Relaxed structures from a DFT study of W on Hf's site in HfSiO4 (I41/amd)

They can include metastable forms and reference structures, such as a clean host or a free molecule. Learned potentials proposed many of the starting structures, and made any amorphous part.

A periodic cell (Hf15O64Si16W, charge -4), relaxed in DD-RSH-CAM with forces of up to 0.14 eV/Å left:
96
Lattice="6.5812 -6.5812 5.9708 6.5812 6.5812 5.9708 -6.5812 -6.5812 5.9708" pbc="T T T"
O -1.195 -1.684 2.69
O 1.258 -1.683 2.689
Si 0.032 -1.67 3.733
Hf 3.362 1.691 3.713
O 3.341 -0.428 4.117
O 3.349 -2.845 4.158
O 0.032 -2.874 4.808
O 0.032 -0.467 4.81
Si 3.348 -1.617 5.213
Hf 0.034 -4.962 5.277
O -4.458 -4.976 5.621
O 4.521 -4.969 5.626
O -2.074 -4.901 5.642
O 2.138 -4.909 5.642
O 4.537 1.589 5.636
O 2.125 1.64 5.659
W 6.618 -1.371 6.058
O 2.129 -1.646 6.272
O 4.535 -1.575 6.297
Si -3.278 -4.919 6.712
Si 3.338 -4.921 6.714
Hf 0.034 -1.722 6.745
Si 3.34 1.631 6.713
Hf 6.612 4.862 6.69
O 0.027 -6.121 7.048
O 6.612 -3.872 7.119
O 0.042 -3.781 7.106
O 6.613 -6.267 7.202
O 6.616 0.385 7.2
O 6.614 2.84 7.217
O -3.394 -3.699 7.747
O -3.239 -6.126 7.781
O 3.307 -6.128 7.782
O 3.433 -3.703 7.755
O 3.335 0.44 7.8
O 3.35 2.845 7.78
Hf -3.218 -8.229 8.207
Hf 3.281 -8.227 8.205
Si 6.612 -5.007 8.218
Hf 3.395 -1.648 8.217
Si 6.614 1.617 8.241
Si 0.015 -5.027 8.312
O -1.18 -8.338 8.577
O 1.238 -8.297 8.582
O -1.177 -1.64 8.617
O 1.241 -1.646 8.62
O 5.303 -1.653 8.818
O 7.921 -1.647 8.816
O -1.328 -4.522 9.122
O 1.367 -4.591 9.158
O 5.408 -4.982 9.309
O 7.817 -4.983 9.308
O 5.397 1.616 9.307
O 7.83 1.617 9.307
O -0.043 -6.344 9.417
Si 0.022 -7.972 9.74
Hf 3.283 -4.895 9.686
Si 0.031 -1.651 9.711
Si 6.613 -1.664 9.706
Hf 3.309 1.644 9.704
Hf 9.919 1.645 9.708
O 3.292 -9.425 10.126
O 3.312 -7.009 10.09
O 3.276 -0.42 10.143
O 9.951 -0.418 10.146
O 3.307 -2.848 10.153
O 9.91 -2.846 10.153
O 0.037 -9.541 10.693
O 6.614 -2.876 10.806
O 0.033 -2.796 10.832
O 6.611 -0.459 10.803
O 0.032 -0.408 10.752
Hf 0.031 -11.478 11.249
Si 3.301 -8.199 11.184
Hf 0.037 -5.312 11.206
Hf 6.617 -4.953 11.197
Si 3.312 -1.633 11.199
Si 9.911 -1.631 11.2
O 2.116 -4.992 11.612
O 4.525 -4.939 11.632
O 4.52 -8.233 12.243
O 2.115 -8.151 12.268
O 2.131 -1.635 12.294
O 4.523 -1.637 12.258
O 8.701 -1.636 12.261
O 11.094 -1.636 12.293
Si 3.312 -4.951 12.687
Hf 6.612 -1.664 12.711
O 6.614 -6.168 13.1
O 6.619 -3.774 13.085
O 3.317 -6.142 13.774
O 3.295 -3.738 13.754
Hf 3.249 -8.23 14.191
Si 6.615 -4.96 14.178
O 5.388 -4.959 15.217
O 7.842 -4.961 15.216
